{"formula": "CaYCu2Ge2", "sg": "P-3m1", "xc": "DFT-PBEsol", "volume per atom [Å3/atom]": 19}
{"formula": "Zr3Mo2", "sg": "I4/mmm", "xc": "PET-MAD-S 1.6 (machine-learned potential)", "volume per atom [Å3/atom]": 20}
{"formula": "W5Sn", "sg": "Cmmm", "xc": "DFT-r2SCAN", "volume per atom [Å3/atom]": 17}
{"formula": "Sc8Mg3ZnGa4", "sg": "Pm-3m", "xc": "DFT-PBEsol", "volume per atom [Å3/atom]": 19}
{"formula": "ZrVMoGe2", "sg": "Pmc2_1", "xc": "PET-OMat-S (machine-learned potential)", "volume per atom [Å3/atom]": 16}
{"formula": "SnSSe", "sg": "P2/m", "xc": "r²SCAN+D3(BJ)", "volume per atom [Å3/atom]": 25}
{"formula": "MnGa2S4", "sg": "R3m", "xc": "rev-vdW-DF2", "volume per atom [Å3/atom]": 20, "lab value": "MnGa2S4 (C2/c): volume 20.77 Å³/atom (diffraction)"}
{"formula": "MgCuAgI4", "sg": "I-4", "xc": "PET-MAD-S 1.6 (machine-learned potential)", "volume per atom [Å3/atom]": 35}
{"formula": "CoNi2CuPt", "sg": "C2", "xc": "DFT-PBEsol", "volume per atom [Å3/atom]": 12}
{"formula": "Zr6Ru2Li3Zn", "sg": "I4mm", "xc": "r²SCAN+SOC", "volume per atom [Å3/atom]": 18}
{"formula": "Sn2Pt2SSe7", "sg": "Cm", "xc": "r²SCAN+rVV10", "volume per atom [Å3/atom]": 23}
{"formula": "Ti6CoSe2", "sg": "P-62m", "xc": "SevenNet-l3i5 (machine-learned potential)", "volume per atom [Å3/atom]": 16}
{"formula": "Ga2AlTe3", "sg": "C2/m", "xc": "HSE06+D3", "volume per atom [Å3/atom]": 31}
{"formula": "WC-type ruthenium monoboride", "xc": "DFT-HSE06", "volume per atom [Å3/atom]": 10}
{"formula": "K8Na4P2BiSb", "sg": "Imm2", "xc": "DFT-r2SCAN", "volume per atom [Å3/atom]": 34}
{"formula": "Ta3W3Si2Ge", "sg": "P-62m", "xc": "DFT-PBEsol", "volume per atom [Å3/atom]": 15}
{"formula": "NbMoSe4", "sg": "Pmma", "xc": "rVV10", "volume per atom [Å3/atom]": 22}
{"formula": "Ti3Ag3S8", "sg": "R-3m", "xc": "DFT-PBEsol", "volume per atom [Å3/atom]": 19}
{"formula": "YbPd2Si", "sg": "Pnma", "xc": "DFT-r2SCAN", "volume per atom [Å3/atom]": 17, "lab value": "volume 16.92 Å³/atom (298 K, diffraction)"}
{"formula": "TiCu2Ag6", "sg": "Immm", "xc": "DFT-PBEsol", "volume per atom [Å3/atom]": 16}
{"formula": "Zn2SiO4 (zinc orthosilicate)", "sg": "I-42m", "xc": "MACE-MPA-0 (machine-learned potential)", "volume per atom [Å3/atom]": 13, "lab value": "Zn2SiO4 (R-3): volume 12.42 Å³/atom (diffraction)"}
{"formula": "Sc2Zn3Si", "sg": "Fmmm", "xc": "vdW-DF-C09", "volume per atom [Å3/atom]": 16}
{"formula": "K3P", "sg": "P63/mmc", "xc": "DFT-PBEsol", "volume per atom [Å3/atom]": 34}
{"formula": "cubic perovskite barium tin oxide", "xc": "DFT-HSE06", "volume per atom [Å3/atom]": 14, "lab value": "volume 13.87 Å³/atom (diffraction)"}
{"formula": "Co2Ni3", "sg": "I4/mmm", "xc": "DFT-PBEsol", "remark": "doubtful: it relaxed to a cell whose proportions differ from the given one's by over 8%", "volume per atom [Å3/atom]": 10}
{"formula": "CsGaBr4 (cesium tetrabromogallate)", "sg": "Pnma", "xc": "DFT-r2SCAN", "volume per atom [Å3/atom]": 39}
{"formula": "Fe3Pt2Ni", "sg": "C2/m", "xc": "DFT-r2SCAN", "volume per atom [Å3/atom]": 13}
{"formula": "GdCoSi3", "sg": "I4mm", "xc": "DFT-r2SCAN", "volume per atom [Å3/atom]": 16}
{"formula": "NaHS (sodium bisulfide)", "sg": "R3m", "xc": "DFT-HSE06", "volume per atom [Å3/atom]": 17}
{"formula": "Sc3Hf3MnSe2", "sg": "P-62m", "xc": "DFT-PBEsol", "volume per atom [Å3/atom]": 19}
{"formula": "SrCa4Ag2", "sg": "P2_1/m", "xc": "DFT-PBEsol", "volume per atom [Å3/atom]": 33}
{"formula": "In4NP2As", "sg": "Cm", "xc": "DFT-PBEsol", "volume per atom [Å3/atom]": 23}